formula; symmetry; measured; method; B_0 [GPa]
Sm2Al3O6N; #113; -; r2SCAN; 140
thenardite-type cadmium orthosilicate; -; bulk modulus 119.2 GPa (single crystal, 298 K, single-crystal X-ray diffraction in a diamond-anvil cell to 9.51 GPa); r2SCAN; 130